Simulation summary

PbFe2O3 in P21/m by PBE+U → V/N 17.3 Å3/atom
SnSbCl in P3m1, under 2 GPa pressure by LDA → V/N 27.0 Å3/atom
brownmillerite Ba2In2O5 by PBE → V/N 17.6 Å3/atom; vs experimental value: volume 16.97 Å³/atom (diffraction)
YScO3 in Pnma by PBE → V/N 12.5 Å3/atom
Li2TaNbO6 in C2 by MACE-MPA-0 (machine-learned potential) → V/N 12.6 Å3/atom
HfNbN2 in P4/mmm by PBE → V/N 11.3 Å3/atom
GeSiO4 in I-4 by PBE → V/N 15.9 Å3/atom
In2GaAlSe6 in Cm by PBEsol → V/N 24.0 Å3/atom
InLiS in C2/m by PBEsol → V/N 24.6 Å3/atom
Cr3GeC in Cmcm by PBE → V/N 11.4 Å3/atom
B1 ScP by PBEsol → V/N 18.1 Å3/atom; vs experimental value: volume 18.74 Å³/atom (diffraction)
MgIn2O4 in Imma by SevenNet-0+D3(BJ) (machine-learned potential) → V/N 12.8 Å3/atom